We ran DFT (r2SCAN) on α-Zr (+2% uniaxial strain parallel to [11$\bar{2}$0]) and found that its V/N is 24 Å^3/atom. As measured, unstrained Zr (P63/mmc) has a volume of 23.28 Å³/atom (diffraction).

We ran hybrid DFT (HSE06) on tetragonal LaSc$_2$S$_4$Br [P4/mmm, No. 123] (shear strain of +1.5% between the [001] and [100] directions) and found that its calculated energy gap is 1.5 eV.

We ran WC on BiO2 [P42/mnm] (started as rutile) (remark: doubtful: it includes the strain energy of another functional's geometry) and found that its heat of formation is -1.0 eV per atom.

When an isolated sheet of ordered Sn$_{0.5}$Ge$_{0.5}$Se$_{0.5}$Te$_{0.5}$ (ε = +1.6% along the shortest lattice translation, zero transverse strain) is calculated with rSCAN (remark: doubtful), the ionization energy is 4.1 eV.